Computed values

InGa3P2Sb2 (P-4m2); PBEsol; shear modulus (Hill average): 34.23 GPa; Young's modulus (Hill average): 86.49 GPa; elastic constant C11: 112.0 GPa; elastic constant C12: 26.54 GPa; elastic constant C13: 44.74 GPa; elastic constant C33: 92.67 GPa
In2Ga3AsBi4 (Imm2); PET-OMat-S (machine-learned potential); shear modulus (Hill average): 17.98 GPa; Young's modulus (Hill average): 46.10 GPa; Poisson's ratio (Hill average): 0.282; longitudinal speed of sound in a polycrystal: 3.006 km/s; transverse speed of sound in a polycrystal: 1.655 km/s; elastic Debye temperature: 169.3 K
gallium tantalate (Cmmm); SevenNet-l3i5 (machine-learned potential); shear modulus (Hill average): 86.94 GPa; Young's modulus (Hill average): 225.3 GPa; Poisson's ratio (Hill average): 0.295; longitudinal speed of sound in a polycrystal: 6.234 km/s; transverse speed of sound in a polycrystal: 3.359 km/s; elastic Debye temperature: 497.4 K
Cd4SSeTe2 (P3m1); PET-MAD-S 1.6 (machine-learned potential); shear modulus (Hill average): 14.79 GPa; Young's modulus (Hill average): 39.89 GPa; elastic constant C11: 65.15 GPa; elastic constant C12: 35.26 GPa; elastic constant C13: 30.76 GPa; elastic constant C33: 72.29 GPa
GeCdSn2SbAs3 (Cm); PET-OMat-S (machine-learned potential); shear modulus (Hill average): 7.42 GPa; Young's modulus (Hill average): 20.81 GPa; Poisson's ratio (Hill average): 0.402; longitudinal speed of sound in a polycrystal: 2.953 km/s; transverse speed of sound in a polycrystal: 1.198 km/s; elastic Debye temperature: 128.8 K
tellurium (P3121); PET-OMAD-S (machine-learned potential); shear modulus (Hill average): 26.37 GPa; Young's modulus (Hill average): 62.59 GPa; elastic constant C11: 50.36 GPa; elastic constant C12: 11.01 GPa; elastic constant C13: 28.44 GPa; elastic constant C33: 87.63 GPa [experiment: shear modulus = 16.7 GPa (A8), Young's modulus = 41 GPa, C11 = 32.7 GPa (trigonal, single crystal, constant electric field), C12 = 8 GPa, C13 = 24.9 GPa (single crystal), C33 = 71.7 GPa (single crystal)]
Ag2HgSnS2Te2 (C2); PBEsol; shear modulus (Hill average): 13.93 GPa; Young's modulus (Hill average): 38.15 GPa; highest zone-centre vibration of the computed cell: 308.6 cm⁻¹; Poisson's ratio (Hill average): 0.369; longitudinal speed of sound in a polycrystal: 3.250 km/s; transverse speed of sound in a polycrystal: 1.481 km/s
LaAuTe2 (Pnnm); PBEsol; shear modulus (Hill average): 8.80 GPa; Young's modulus (Hill average): 24.17 GPa; Poisson's ratio (Hill average): 0.373; longitudinal speed of sound in a polycrystal: 2.414 km/s; transverse speed of sound in a polycrystal: 1.086 km/s
Ga4S4TeSe (Imm2); LDA; shear modulus (Hill average): 21.82 GPa; Young's modulus (Hill average): 53.30 GPa; highest zone-centre vibration of the computed cell: 396.0 cm⁻¹; Poisson's ratio (Hill average): 0.222; longitudinal speed of sound in a polycrystal: 3.784 km/s; transverse speed of sound in a polycrystal: 2.263 km/s
PbCd5Se6 (C2/m); SevenNet-l3i5 (machine-learned potential); shear modulus (Hill average): 24.52 GPa; Young's modulus (Hill average): 64.39 GPa; Poisson's ratio (Hill average): 0.313; longitudinal speed of sound in a polycrystal: 3.597 km/s; transverse speed of sound in a polycrystal: 1.878 km/s; elastic Debye temperature: 214.7 K
Al2AsSb (P-4m2); PET-OMAD-S (machine-learned potential); shear modulus (Hill average): 32.60 GPa; Young's modulus (Hill average): 82.31 GPa; elastic constant C11: 107.4 GPa; elastic constant C12: 23.25 GPa; elastic constant C13: 43.15 GPa; elastic constant C33: 86.15 GPa
Ti3Mo (Immm); PET-MAD-S 1.6 (machine-learned potential); shear modulus (Hill average): 50.03 GPa; Young's modulus (Hill average): 133.8 GPa; Poisson's ratio (Hill average): 0.337; longitudinal speed of sound in a polycrystal: 5.872 km/s; transverse speed of sound in a polycrystal: 2.911 km/s; elastic Debye temperature: 379.4 K [experiment: Ti0.75Mo0.25 (alloy, bcc (β), Im-3m): Debye temperature = 320 K (calorimetric, low-temperature specific heat)]
SrSc3Zn2 (P4/mmm); PET-OMAD-S (machine-learned potential); shear modulus (Hill average): 26.75 GPa; Young's modulus (Hill average): 66.89 GPa; elastic constant C11: 74.99 GPa; elastic constant C12: 26.95 GPa; elastic constant C13: 32.26 GPa; elastic constant C33: 69.27 GPa
LaScAg2F8 (I4/mmm); BLYP; shear modulus (Hill average): 28.23 GPa; Young's modulus (Hill average): 76.15 GPa; highest zone-centre vibration of the computed cell: 445.4 cm⁻¹; Poisson's ratio (Hill average): 0.348; longitudinal speed of sound in a polycrystal: 4.900 km/s; transverse speed of sound in a polycrystal: 2.363 km/s
DyCoSi3 (I4mm); MACE-MPA-0 (machine-learned potential); shear modulus (Hill average): 62.20 GPa; Young's modulus (Hill average): 160.1 GPa; elastic constant C11: 202.3 GPa; elastic constant C12: 72.68 GPa; elastic constant C13: 86.84 GPa; elastic constant C33: 233.4 GPa
In2Al4P3Sb3 (P3m1); PBEsol; shear modulus (Hill average): 28.42 GPa; Young's modulus (Hill average): 73.37 GPa; elastic constant C11: 98.69 GPa; elastic constant C12: 40.07 GPa; elastic constant C13: 32.61 GPa; elastic constant C33: 118.4 GPa
Mg2HgGe (Fm-3m); LDA; shear modulus (Hill average): 35.48 GPa; Young's modulus (Hill average): 90.08 GPa; elastic constant C11: 127.1 GPa; elastic constant C12: 34.13 GPa; elastic constant C44: 29.59 GPa; Poisson's ratio (Hill average): 0.269
lithium thioindate (R-3m); MACE-MPA-0 (machine-learned potential); shear modulus (Hill average): 33.70 GPa; Young's modulus (Hill average): 83.63 GPa; elastic constant C11: 120.9 GPa; elastic constant C12: 39.28 GPa; elastic constant C13: 23.04 GPa; elastic constant C33: 83.46 GPa
In3AlGa2P5Bi (Cm); PBEsol; shear modulus (Hill average): 32.89 GPa; Young's modulus (Hill average): 84.53 GPa; highest zone-centre vibration of the computed cell: 405.6 cm⁻¹; energy of mixing from In3Al3P5Bi and In3Ga3P5Bi in the Cm structure: -9.649 meV/atom; Poisson's ratio (Hill average): 0.285; longitudinal speed of sound in a polycrystal: 4.698 km/s
CsLi2SeCl (I4mm); PET-OMAD-S (machine-learned potential); shear modulus (Hill average): 12.94 GPa; Young's modulus (Hill average): 31.43 GPa; elastic constant C11: 49.87 GPa; elastic constant C12: 2.42 GPa; elastic constant C13: 7.13 GPa; elastic constant C33: 33.34 GPa
AgCu3Al2 (P3m1); PET-OMat-S (machine-learned potential); shear modulus (Hill average): 18.87 GPa; Young's modulus (Hill average): 53.54 GPa; elastic constant C11: 154.7 GPa; elastic constant C12: 97.08 GPa; elastic constant C13: 72.54 GPa; elastic constant C33: 201.0 GPa
Ru2GaAl (P4/mmm); PET-OMAD-S (machine-learned potential); shear modulus (Hill average): 94.93 GPa; Young's modulus (Hill average): 247.0 GPa; elastic constant C11: 299.1 GPa; elastic constant C12: 160.3 GPa; elastic constant C13: 161.4 GPa; elastic constant C33: 297.3 GPa
Cd2Mg2S3Se (R3m); PET-OMat-S+D3(BJ) (machine-learned potential); shear modulus (Hill average): 16.35 GPa; Young's modulus (Hill average): 44.68 GPa; elastic constant C11: 83.14 GPa; elastic constant C12: 44.60 GPa; elastic constant C13: 39.46 GPa; elastic constant C33: 88.11 GPa
MgSn2As2 (Cmc21); PBEsol; shear modulus (Hill average): 14.51 GPa; Young's modulus (Hill average): 39.34 GPa; Poisson's ratio (Hill average): 0.355; longitudinal speed of sound in a polycrystal: 3.377 km/s; transverse speed of sound in a polycrystal: 1.600 km/s; elastic Debye temperature: 185.5 K